Calculations on Ti2TaB4 (space group Imm2) with r2SCAN yield a formation energy of -1.0 eV atom⁻¹. With r2SCAN, we obtain for monoclinic Mo2O3N (space group P21, #4) a formation energy of -1.6 eV atom⁻¹. Calculations on the (110) surface of Be3TeS2 (space group Cmc21) with r2SCAN+rVV10 yield a surface formation energy of 0.6 J/m². Calculations on orthorhombic Ta2Lu3NaRb4O12 (space group P21212, #18) (gap: HSE06, wavelength: 589, thickness: 500) with r2SCAN with independent particles and HSE06's gap, at long wavelengths yield a long-wavelength refractive index (IPA) of 1.81 and an IPA birefringence Δn(0) in the static limit of 0.069. With r2SCAN, we obtain for BaSeO3 (space group Cc) a highest piezoelectric coupling k² for thickness-longitudinal vibration of 16.5 %, a d33,max of 69.8 pC/N, an e33,max of 1.02 C m⁻², a largest thin-film transverse piezoelectric coefficient e31,f of 0.97 C m⁻², a g33,max of 454.4 mV m/N and a largest ratio of the squared effective piezoelectric coefficient e31,f to the absolute permittivity of 6.4 GPa. Calculations on Li4B3C5 (space group Cmm2) with r2SCAN yield an intraband plasma energy at the r2SCAN level of 3.94 eV, a r2SCAN resistivity of a square wire of width 8 nm at 300 K of 24.7 μΩ-cm, a ρph(77 K) from Ziman's formula with r2SCAN of 0.15 μΩ-cm, an electron transport lifetime τtr at 300 K (Drude model, r2SCAN) of 38.2 fs, a phonon-limited temperature coefficient of resistivity α (300 K) of 0.643 % per K and a r2SCAN electrical resistivity anisotropy ratio (max/min) of 3.62. With a thermal average over PBEsol's bands (fitted to HSE06's), we obtain for trigonal Mg2BaSb2 (space group P-3m1, #164) (carriers: electrons) an electron conductivity mass m*c from the HSE06 band structure of 0.344 m_e. With r2SCAN, we obtain for L12 PtFe3 (space group Pm-3m, #221) a magnetization M of 2.3 μB/atom. In experiments on it, the saturation moment per atom is 2.2 μB (Cu3Au (L1_2) type, ordered, extrapolated to 0 K, magnetization). Calculations on coesite (silica) with PBEsol yield a magnetization M of 0.0 μB/atom. Calculations on rhombohedral ZrSrN2 (space group R-3m, #166) (temperature: 300, bands: hse06, carriers: electrons, doping: 19) with phonons at Γ and the response to a field (r2SCAN) yield a static dielectric constant εs (AMSET input) of 178.0 and an effective polar optical phonon energy of 65 meV. Calculations on galena (lead sulfide) (space group Fm-3m, #225) with HSEsol (remark: without LO-TO splitting) yield a highest-frequency Γ mode without LO–TO splitting of 59 cm⁻¹. In experiments on it, the highest zone-centre phonon is 65.04 cm⁻¹ (300 K, zone-centre TO phonon). With r2SCAN, we obtain for the (102) surface of LiGaGe2N4 (space group I-42m) an ionization potential of 5.8 eV. Calculations on orthorhombic Pt2CuCaO6 (space group Cmmm, #65) (temperature: 300, mass of: Ca, mass: 209.0) with Boltzmann equation in the hybrid HSE06, with Ca's mass set to 209 (remark: without scattering by spins) yield a BTE-calculated LTC along the b axis at 300 K using the HSE06 hybrid functional with one element assigned a different mass of 23.63 W m⁻¹ K⁻¹ and a HSE06 phonon thermal conductivity in the c direction at 300 K from the Boltzmann transport equation with the mass of one atomic species changed of 55.91 W m⁻¹ K⁻¹. With r2SCAN, we obtain for tetragonal BeZnTe2 (space group I-42d, #122) (temperature: 300) a lattice thermal conductivity along the c axis at 300 K (BTE, r2SCAN) of 15.10 W m⁻¹ K⁻¹. Calculations on β-TiCl3 (space group P63/mcm) with r2SCAN+U+rVV10 yield a magnetization M of 0.0 μB/atom. With r2SCAN+rVV10, we obtain for cubic boron antimonide (space group F-43m, #216) an average volume per atom of 18 Å3/atom. With r2SCAN, we obtain for the orthorhombic AuAgPd (111) surface (space group Cmmm, #65) a surface formation energy of 1.3 J/m². Calculations on orthorhombic NbHf2ScN4 (space group Cmmm, #65) with r2SCAN yield a bulk modulus K of 277 GPa. With r2SCAN, for the best-conducting or the mean polarisation, we obtain for trigonal Al5ZnAs6 (space group P31m, #157) (remark: above a zero of ε1 at 0.77 eV that is too damped to count) an energy of the first plasmon for the polarisation of highest conductivity or averaged over polarisations of 16.19 eV. With r2SCAN, we obtain for the monoclinic Ga3N2O2F11 (100) surface (space group C2/c, #15) a surface formation energy of 0.1 J/m². Calculations on hexagonal MnRaO3 (space group P63/mmc, #194) with r2SCAN yield an average volume per atom of 14 Å3/atom. With r2SCAN, Reuss's bound at 300 K, we obtain for Li6BeO4 (space group P42/nmc) a bulk modulus in the Reuss approximation at T = 300 K from the r2SCAN meta-GGA of 93.2 GPa. Calculations on the (021) surface of SnMoO4 (space group Pnna) with r2SCAN (remark: perhaps lowered by a distortion) yield a surface formation energy of 0.3 J/m². With r2SCAN, we obtain for the (100) surface of HgCdIn4Se8 (space group F-43m) (remark: may be polar) a surface formation energy of 0.4 J/m².